DFT results

B3LYP run on wurtzite indium(III) nitride finished: calculated band gap = 1.00 eV; vs expt.: band gap = 0.7 eV (wurtzite, 298 K, approximate)
r2SCAN run on In2Ga3AlAs6 in P3m1 finished: calculated band gap = 0.46 eV
mBJ run on hexagonal tin(IV) nitride in P63/m, at 20 GPa, starting from the P63/m structure finished: calculated band gap = 1.96 eV; vs expt.: Sn3N4 (γ, spinel, Fd-3m) at ambient pressure: band gap = 1.55 eV
r2SCAN+rVV10 run on monoclinic Zn2GaAl3O8 in Cm finished: calculated band gap = 2.71 eV
PBE run on rhombohedral CdGa5P4 in R3m finished: calculated band gap = 0.00 eV
PBEsol run on tetragonal Be12Ta in I4/mmm, (100) plane strained biaxially by +4.5% finished: calculated band gap = 0.00 eV; vs expt.: unstrained Be12Ta (I4/mmm): band gap = 0 eV (metallic, no gap)
GLLB-SC run on hexagonal NaSrP in P-62m, +1% biaxial (0001) strain at constant perpendicular cell length finished: calculated band gap = 2.96 eV
SCAN run on trigonal SnSSe in P3m1, -1.2% [1-100] uniaxial strain finished: calculated band gap = 0.71 eV; vs expt.: SnSSe (alloy, P-3m1): band gap = 1.59 eV (nanostructure, diffuse reflectance)